SnNb3 (space group Pm-3m), at 3 GPa by DFT (LDA) -> density of states within about 0.2 eV of the Fermi level 1.009 states/eV per atom, mean Fermi velocity 3.095 10⁵ m/s
simple cubic Bi (space group Pm-3m) by DFT-PBEsol -> density of states within about 0.2 eV of the Fermi level 0.534 states/eV per atom, mean Fermi velocity 17.20 10⁵ m/s
NbW2S6, sheet by GFN1-xTB (tight binding) -> density of states within about 0.2 eV of the Fermi level 0.631 states/eV per atom
SnHfSi (space group Fdd2), at 1.5 GPa by optB88-vdW -> density of states within about 0.2 eV of the Fermi level 0.343 states/eV per atom
WMoN2 (space group P-6m2), +2% biaxial strain in the (0001) plane, other dimensions held by rSCAN -> density of states within about 0.2 eV of the Fermi level 0.571 states/eV per atom, mean Fermi velocity 5.919 10⁵ m/s
D022-Ga3Ti by DFT-PBEsol -> density of states within about 0.2 eV of the Fermi level 0.359 states/eV per atom, mean Fermi velocity 5.542 10⁵ m/s
PtRhMo6 (space group P4/mmm) by DFT-r2SCAN -> density of states within about 0.2 eV of the Fermi level 0.897 states/eV per atom
MoSnS2Se2 (space group R3m) by PBE+D3(BJ) -> density of states within about 0.2 eV of the Fermi level 0.264 states/eV per atom
CoGe (space group R-3m), +0.5% biaxial strain in the (11-20) plane by DFT-PBE -> density of states within about 0.2 eV of the Fermi level 0.816 states/eV per atom, mean Fermi velocity 3.516 10⁵ m/s, spin polarisation near the Fermi level -23.12 %, largest spin moment on one atom 0.313 μB
ScSbSeTe2 (space group R3m), -3% biaxial strain in the (0001) plane by PBE+D3(BJ) (remark: doubtful) -> density of states within about 0.2 eV of the Fermi level 0.042 states/eV per atom
CsCl-type RhFe by DFT-PBE -> density of states within about 0.2 eV of the Fermi level 0.947 states/eV per atom, mean Fermi velocity 3.127 10⁵ m/s, spin polarisation near the Fermi level -79.51 %, largest spin moment on one atom 3.213 μB; vs experiment: ordered moment = 3 μB (CsCl structure, for Fe, neutron scattering)
InTe (space group C2/m), at 1.5 GPa by vdW-DF-cx -> density of states within about 0.2 eV of the Fermi level 0.326 states/eV per atom, mean Fermi velocity 5.791 10⁵ m/s